Computed values

Crystal, Symmetry, Case, experiment, Functional, Remark, Result
WMoS2Se2, P-6m2, under 4 GPa pressure, "WMoS2Se2 (alloy, P63/mmc): optical gap = 1.74 eV (nanostructure, UV-Vis absorbance)", PBE0, -, theoretical smallest direct gap 1.956 eV
Li2Au3F6, C2/m, -, -, optB88-vdW, doubtful: it relaxed to a cell whose proportions differ from the given one's by over 8%, density of states within about 0.4 eV of the Fermi level 0.429 states/eV per atom
ReSeTe, P-6m2, -, -, PBE+D3(BJ), -, density of states within about 0.2 eV of the Fermi level 0.862 states/eV per atom; spin polarisation near the Fermi level 13.58 %; largest spin moment on one atom 0.514 μB
MoP, P63/mmc, NiAs-type starting geometry, -, LDA, -, density of states within about 0.2 eV of the Fermi level 0.431 states/eV per atom; mean Fermi velocity 5.892 10⁵ m/s
ScCu2GaO4, C2/m, -, -, SevenNet-0+D3(BJ) (machine-learned potential), -, volume 12.0 Å³ per atom
LiAsI4, C2/m, -, -, PBE+D3(BJ), -, energy of formation -0.84 eV per atom
Nb2CoInS2, Pm, under biaxial strain of -1.5% in the (001) plane, -, PBE, -, lattice constant a 5.173 Å; lattice constant b 3.239 Å; lattice constant c 6.192 Å; density 7.154 g/cm³; mean distance to the nearest neighbour 2.339 Å; shortest distance from In to its first shell of neighbours 2.565 Å
Hf2WMoO8, Cmmm, -, -, LDA, -, density 9.079 g/cm³; mean distance to the nearest neighbour 1.994 Å; lattice constant a 6.706 Å; lattice constant b 6.824 Å; lattice constant c 6.113 Å; mean distance from the Mo site to its 6 nearest neighbours 2.070 Å
MoVSi2, Cmmm, -, -, LAK, -, density of states at the Fermi level 0.685 states/eV per atom; mean Fermi velocity 5.315 10⁵ m/s
Ag2SnV3O8, Cc, -, -, PBE+U, -, net moment 0.00 μB per atom
TiW2AlCo8, P3m1, -, -, EAM (force field), -, lowest optical phonon at the zone centre (negative if imaginary) 47.27 cm⁻¹
gupeiite (Fe3Si), -, -, "ordered moment = 2.23 μB (DO3, for Fe, D site, 8 nearest Fe neighbours, neutron diffraction)", LDA, -, density of states within about 0.2 eV of the Fermi level 0.688 states/eV per atom; mean Fermi velocity 2.922 10⁵ m/s; spin polarisation near the Fermi level -24.66 %; largest spin moment on one atom 2.632 μB
alpha-LiGaO2, -, uniaxially strained by -1% along [0001], -, PBEsol, -, mean transverse strain 0.108 %
Hf2Zr3O10, C2/m, -, -, PBE, doubtful: it includes the strain energy of another functional's geometry, energy of formation -3.38 eV per atom
WMoGeSi3, Pm, -1% biaxial strain in the (001) plane, -, PET-MAD-S 1.6 (machine-learned potential), -, volume 13.5 Å³ per atom
SnSSe, -, sheet, -, PBEsol, without LO-TO splitting, top optical phonon 326 cm⁻¹
SnPb, Fm-3m, -, -, PBEsol, doubtful, mean Fermi velocity 14.73 10⁵ m/s
CuCl, Fm-3m, -, "CuCl (zincblende, F-43m): band gap = 3.43 eV (4.2 K, direct)", PBEsol, -, theoretical smallest direct gap 1.757 eV
Ga4Al3As7, Cm, "Cm ordering, 48% unlike pairs", -, PBE, -, theoretical smallest direct gap 0.797 eV
NiO, -, "sheet, biaxially strained in plane by -2%", -, rigid-ion Morse (force field), -, "energy relative to the unstrained cell 18.70 meV/atom; mean in-plane stress, positive in tension -3.971 N/m"
SnGeTe4, Cmc21, -, -, rev-vdW-DF2, -, energy of formation -0.06 eV per atom
MnPSe3, C2, -, "MnPSe3 (R-3): ordered moment = 4.67 μB (for Mn, give or take 0.15, at 15 K, by neutron total scattering, on a powder)", rev-vdW-DF2, -, largest spin moment on one atom 2.331 μB
Si3C2Sn, I-4m2, -, -, PET-OMat-S (machine-learned potential), -, volume 15.4 Å³ per atom
InAlPAs, R3m, -, -, SevenNet-l3i5 (machine-learned potential), -, volume 24.7 Å³ per atom
RbSn2AsBr2, P-6m2, -, -, PBEsol, without LO-TO splitting, top optical phonon 160 cm⁻¹
4H-C, -, "ε = +1.6% along [0001], all other strain components zero", unstrained C (diamond): smallest direct gap = 7.3 eV (E0' transition), B3PW91, -, theoretical smallest direct gap 6.914 eV
CdHgSe2, P-4m2, -, -, r2SCAN, doubtful: the gap is so narrow that the bands may be crossed or inverted, theoretical band gap 0.13 eV
HgZn7Se4S4, Pm, under biaxial strain of +1% in the (001) plane, -, PBE, -, lattice constant a 6.997 Å; lattice constant b 4.032 Å; lattice constant c 13.03 Å; density 4.979 g/cm³; mean distance to the nearest neighbour 2.415 Å; shortest distance from Se to its first shell of neighbours 2.474 Å
NbPt3S4Se4, P2/m, -, -, rVV10, -, density of states within about 0.4 eV of the Fermi level 0.337 states/eV per atom
CaSnF2I2, -, sheet, -, r2SCAN, doubtful, ionization potential 6.27 eV
GeP, -, "sheet, biaxially strained in plane by -2.4%", -, PBEsol, -, "energy relative to the unstrained cell 11.83 meV/atom; mean in-plane stress, positive in tension -2.568 N/m"
RuNiGeSi, P21/m, -, -, PET-OMat-S (machine-learned potential), -, shear modulus (Hill average) 69.40 GPa; Young's modulus (Hill average) 182.4 GPa